δ-Y2S3: calculated and measured properties

Cohesive energy. Measurements give 5.91 eV per atom (heats of formation). Calculations give 5.95 eV/atom with diffusion Monte Carlo on cohesion (with LDA's fixed nodes), 5.82 eV/atom with r²SCAN and 6 eV/atom with r²SCAN+rVV10.

Volume. Experiment gives 23.57 Å³/atom (293 K, diffraction). Calculations give 23.77 Å³/atom with PBE0, 23.74 Å³/atom with HSE06, 25.19 Å³/atom with BLYP, 23.03 Å³/atom with PBEsol, 23.92 Å³/atom with r²SCAN, 24.56 Å³/atom with revPBE, 23.52 Å³/atom with rev-vdW-DF2, 24.6 Å³/atom with LAK, 23.83 Å³/atom with revTPSS, 23.81 Å³/atom with MS2, 23.2 Å³/atom with vdW-DF-cx, 23.4 Å³/atom with vdW-DF3-opt2, 24 Å³/atom with PBE and 22.43 Å³/atom with LDA.

Band gap. Measurements give 2.58 eV (monoclinic). Calculations give 1.20 eV with LDA, 3.33 eV with r²SCAN0, 1.31 eV with PBEsol, 1.85 eV with r²SCAN+D4, 1.66 eV with r²SCAN's gap plus its shift to 300 K, by r²SCAN's harmonic phonons, and in part a learned potential's expansion of a structure that it relaxed and DFT didn't, on the r²SCAN structure, 1.87 eV with r²SCAN, 2.84 eV with DD-r²SCANH with spin-orbit coupling, on the r²SCAN structure, 2.11 eV with HLE17, on the r²SCAN structure, 2.38 eV with HSE06, 2.90 eV with G0W0 from r²SCAN, plus r²SCAN's shift by spin-orbit coupling, on the r²SCAN structure, 1.84 eV with MS2, 1.50 eV with PBE, 1.42 eV with PBE+D3 and 3.08 eV with PBE0.